First-principles data

B2 GaRh was studied in GGA-PBE, where its average volume per atom equals 14.0 Å3/atom. In experiments on GaRh (Pm-3m), the volume is 13.55 Å³/atom (diffraction).